First-principles data

crystal & space group & case & expt. & method & remark & result \\
\hline
cadmium mercury sulfide (Cd$_2$HgS$_3$) & I$\bar{4}$m2 & - & - & r²SCAN & without LO-TO splitting & highest zone-center phonon 283 cm-1 \\
PdPt intermetallic & P$\bar{3}$m1 & - & - & vdW-DF2 & - & density of states within about 0.2 eV of the Fermi level 2.034 states/eV per atom; mean Fermi velocity 2.713 10⁵ m/s \\
AuMg & P63/mmc & - & - & revPBE & - & density of states within about 0.2 eV of the Fermi level 0.291 states/eV per atom; mean Fermi velocity 10.28 10⁵ m/s \\
NiNa$_2$Se$_2$O$_6$ & R$\bar{3}$m & - & - & PBE+U & - & magnetic moment 0.0 μB/atom \\
osbornite (TiN) & - & (001) in-plane biaxial strain of +1.2% & - & MEAM (force field) & without LO-TO splitting & highest zone-center phonon 492 cm-1 \\
SnGeP$_2$ & I$\bar{4}$2d & - & - & AM05 & - & formation energy 0.2 eV/atom \\
Mg$_2$SSe & P$\bar{4}$m2 & uniaxial [001] strain of -1.6% & - & GW (G0W0@PBE) & - & theoretical band gap 4.3 eV \\
AgCuPdSn intermetallic & Pm & (100) in-plane biaxial strain of -1.2% & - & r²SCAN & - & volume 16 Å³/atom \\
HfTiO4 & I41md & +0.75% biaxial strain in the (001) plane & - & GGA-PBE & - & hole mass (harmonic mean over directions) 2.724 m_e \\
GeSi$_3$O$_8$ & C2/m & (100)-plane biaxial strain: +1%, cell clamped out of plane & - & rigid-ion Morse (force field) & - & energy relative to the unstrained cell 3.934 meV/atom; mean in-plane stress, positive in tension 7.190 GPa \\
Ni$_3$PtSiGe$_3$ & Pm & (001) in-plane biaxial strain of -3% & - & GGA-PBEsol & - & lattice constant a 5.201 Å; lattice constant b 3.371 Å; lattice constant c 6.025 Å; density 9.700 g/cm³; mean distance to the nearest neighbour 2.325 Å; shortest distance from Si to its first shell of neighbours 2.221 Å \\
Ru5Cu3 & Im-3m & at 8 GPa & - & GGA-PBEsol & - & volume 13 Å³/atom \\
LiTi8O13 & R-3 & at 2 GPa & - & GFN1-xTB (tight binding) & - & volume 9 Å³/atom \\
orthorhombic SnTi$_3$ & - & uniaxial [010] strain of +2% & - & GGA-PBEsol & - & volume 17 Å³/atom \\
barium titanium tin oxide (Ba$_2$TiSnO$_6$) & P4/mmm & - & - & r²SCAN & doubtful & electron effective mass 0.74 m_e \\
cadmium mercury zinc sulfide (CdHgZnS$_3$) & Imm2 & - & - & HSE06@PBE & - & theoretical band gap 1.7 eV \\
HfZr3N4 & Pm-3m & on the lattice of HfTi3N4 & - & r²SCAN & - & Poisson's ratio (Hill average) 0.302; longitudinal speed of sound in a polycrystal 8.908 km/s; transverse speed of sound in a polycrystal 4.740 km/s; elastic Debye temperature 729.0 K \\
Pd$_3$Ag$_2$CuSn$_2$ intermetallic & Pmm2 & - & - & GGA-PBEsol & - & lattice constant a 4.617 Å; lattice constant b 5.714 Å; lattice constant c 4.884 Å; density 10.77 g/cm³; mean distance to the nearest neighbour 2.787 Å \\
Bi$_2$OSeTe & R3m & - & - & GGA-PBE & - & electron effective mass 0.20 m_e \\
PtIn$_2$ intermetallic & Fm$\bar{3}$m & P = 4 GPa & PtIn2 (C1 (fluorite or antifluorite type), Fm-3m) at ambient pressure: a = 6.35 Å; PtIn2 (damiaoite, Fm-3m) at ambient pressure: density 10.94 g/cm³ (given as specific gravity) & GGA-PBEsol & - & lattice constant a 6.303 Å; density 11.27 g/cm³; mean distance to the nearest neighbour 2.729 Å; shortest distance from In to its first shell of neighbours 2.729 Å; longest distance from In to its first shell of neighbours 2.729 Å; change in volume -3.288 % \\
GeSiN2O & P21 & -1.5% biaxial strain in the (010) plane & - & HSE06@PBE & - & theoretical band gap 5.5 eV \\
half-Heusler PtTiGe & F$\bar{4}$3m & - & - & HSEsol & - & theoretical smallest direct gap 2.499 eV \\
Ge$_3$SiO$_8$ & C2/m & - & - & GGA-PBEsol & - & static dielectric constant 13 \\
barium sulfide (Ba$_2$S$_3$) & I4$_1$md & uniaxial [001] strain of +4.5% & - & SevenNet-0+D3(BJ) (machine-learned potential) & - & energy relative to the unstrained cell 8.003 meV/atom; uniaxial stress, positive in tension 1.867 GPa \\
strontium calcium titanium oxide (SrCaTi$_2$O$_6$) & Cmmm & (001) in-plane biaxial strain of -1% & - & PBEsol+U & - & theoretical smallest direct gap 2.565 eV \\
LiRh$_2$Sn intermetallic & Fm$\bar{3}$m & - & - & SevenNet-l3i5 (machine-learned potential) & - & volume 15 Å³/atom \\
ZrSn3S8 & - & sheet, -0.75% uniaxial strain in its plane, at right angles to a shortest lattice vector & - & r²SCAN & - & ionization potential 7.0 eV \\
Nb$_2$SnCGe$_2$ & I$\bar{4}$m2 & - & - & r²SCAN & doubtful & density of states within about 0.2 eV of the Fermi level 0.425 states/eV per atom \\
indium gallium selenide (InGaSe$_2$) & - & atomically thin sheet & - & r2SCAN+D4 & doubtful & ionization potential 6.3 eV \\
211 MAX phase AlZr$_2$C & - & - & - & GGA-PBEsol & - & volume 17 Å³/atom \\
Sc$_2$LaS$_4$Br & P4/mmm & +4.5% [001]/[100] shear strain & - & GGA-PBEsol & - & lowest optical phonon at the zone centre (negative if imaginary) 18.74 cm⁻¹ \\
CaKCO$_3$F & P$\bar{6}$m2 & (0001) in-plane biaxial strain of +2% & unstrained CaKCO3F (P-6m2): volume 14.34 Å³/atom (295 K, diffraction) & GGA-PBE & - & volume 15 Å³/atom \\